Q: What does r2SCAN+rVV10 give for Cd30SiSe32 (No. 215)?
A: The bulk elastic modulus is 48 GPa.

Q: What does r2SCAN give for GaPtGe (No. 216)?
A: The V/N is 17.7 Å³ per atom.

Task: estimate the r2SCAN result for Sr8Hf3Ge5O24 (I41/a).
Answer: V/N 14.4 Å³ per atom

Task: estimate the r2SCAN result for a neutral O vacancy in LiV2O4 (Fd-3m) (O-rich).
Answer: formation enthalpy 4.83 eV

Q: What does r2SCAN give for Ni9Au2O13 (P2/m) (remark: the magnetic order is undecided)?
A: The highest magnetic moment on any atom is 1.56 Bohr magnetons, the magnetisation μ0M is 0.03 T, the spin polarization ratio at the Fermi energy (absolute value) is 16 % and the lowest energy among non-FM spin configurations, referenced to FM is -89 meV per magnetic atom.

Task: estimate the r2SCAN+rVV10 result for NiScSi2 (No. 63).
Answer: V/N 14.6 Å³ per atom

Q: What does PBEsol give for CoSc5Se5 (C2/m)?
A: The total magnetic moment per atom is 0.00 μB/atom.

Task: estimate the r2SCAN result for Bi2O6S (No. 15).
Answer: mass per unit volume 7.68 g/cm³, E_hull (compound itself excluded from the hull) -44 meV per atom and cohesive energy per atom 4.21 eV atom⁻¹

Task: estimate the r2SCAN result for Tl2Ge4O9 (No. 176).
Answer: modulus of rigidity (G) 22 GPa and E 60 GPa

Task: estimate the r2SCAN result for PtPdCu2O4(211) surface (No. 58) (slab: large).
Answer: H2O adsorption energy using the regularized-restored SCAN (r²SCAN) functional -1.35 eV, NH3 adsorption energy using the regularized-restored SCAN (r²SCAN) functional -2.07 eV and adsorption energy of H2O relative to that of NH3 at the r²SCAN level 0.72 eV

Q: What does r2SCAN+rVV10 give for Na3AlTe3 (C2/m)?
A: The mass per unit volume is 3.40 g/cm³ and the cohesive energy per atom is 3.03 eV atom⁻¹.

Task: estimate the r2SCAN+rVV10 result for ZrScGe2 (No. 38).
Answer: average vacancy-set energy 2.00 eV

Q: What does r2SCAN+rVV10 give for CsC8Te (No. 2)?
A: The heat of formation is -0.16 eV atom⁻¹.

Task: estimate the rev-vdW-DF2 result for C11SF24 (No. 1).
Answer: mass per unit volume 2.11 g/cm³ and E_hull (compound itself excluded from the hull) 393 meV per atom

Task: estimate the HSE06 result for NH6Mg3AlSi3O12 (No. 4).
Answer: calculated smallest direct band-gap energy Eg,dir 6.37 eV, mass per unit volume 2.53 g/cm³ and E_hull (compound itself excluded from the hull) -12 meV per atom

Q: What does r2SCAN give for Pd9Mn7(111) surface (No. 139) (remark: on (111), S next to Mn, H to Pd)?
A: The r²SCAN barrier height ΔE‡ for dissociating adsorbed H2S is 0.15 eV and the ETS for H2S dissociation in r2SCAN is -0.32 eV.

Q: What does HSE06 give for BiRbO2 (No. 15)?
A: The V/N is 22.1 Å³ per atom.

Task: estimate the r2SCAN+rVV10 result for PtTe (No. 129).
Answer: bulk elastic modulus 65 GPa

Q: What does r2SCAN give for CrScCoO4(110) surface (No. 74)?
A: The ionisation energy is 3.94 eV.

Task: estimate the r2SCAN+rVV10 result for TiK2SeS2 (No. 15).
Answer: total magnetic moment per atom 0.00 μB/atom

Task: estimate the r2SCAN result for WTaCN (No. 25).
Answer: modulus of rigidity (G) 277 GPa and E 669 GPa

Task: estimate the r2SCAN result for BiGa4In9P12 (No. 146).
Answer: heat of formation -0.37 eV atom⁻¹

Q: What does r2SCAN give for Ta29AsN50 (No. 38)?
A: The modulus of rigidity (G) is 107 GPa and the E is 280 GPa.

Q: What does HSE06 give for HfRb2Te3 (No. 12)?
A: The calculated smallest direct band-gap energy Eg,dir is 2.16 eV and the bandgap calculated with spin–orbit coupling (SOC) is 1.87 eV.

Q: What does r2SCAN give for Ba2InNbO6 (Fm-3m)?
A: The mass per unit volume is 6.70 g/cm³, the E_hull (compound itself excluded from the hull) is -61 meV per atom and the cohesive energy per atom is 5.90 eV atom⁻¹.

Q: What does r2SCAN give for CrZn4Mg11S16(301) surface (No. 139)?
A: The surface formation energy is 0.58 J/m².

Q: What does r2SCAN give for Rh4NbTiMg4 (No. 65)?
A: The total magnetic moment per atom is 0.00 μB/atom.

In the lab, Co2FeAl (alloy, Pm-3m) shows a formation enthalpy of -90 kJ/mol (298 K, high-temperature direct synthesis calorimetry).
Q: What does r2SCAN give for Co2FeAl (P4/mmm)?
A: The heat of formation is -0.36 eV atom⁻¹.

Task: estimate the r2SCAN+D3 result for Ag3F (No. 193).
Answer: V/N 15.4 Å³ per atom

Q: What does r2SCAN give for an interstitial O atom in NbSb2 (niobium diantimonide) (No. 12)?
A: The E_bind (single O interstitial) is 1.55 eV, the volume change on inserting one O atom is 9.6 Å3 and the change in total magnetization of the cell upon insertion of one O atom is 0.00 Bohr magnetons.

Task: estimate the RPBE result for the (110) surface of inverse Heusler Mn2CoSi (F-43m) (slab: large).
Answer: adsorption energy of atomic carbon at the GGA-RPBE level 1.58 eV, adsorption energy of atomic oxygen at the GGA-RPBE level -0.74 eV and carbon adsorption energy minus oxygen adsorption energy calculated with the RPBE functional 2.32 eV

Task: estimate the HSE06 result for Zn2P2S6 (zinc phosphorus trisulfide) (No. 15).
Answer: calculated smallest direct band-gap energy Eg,dir 3.74 eV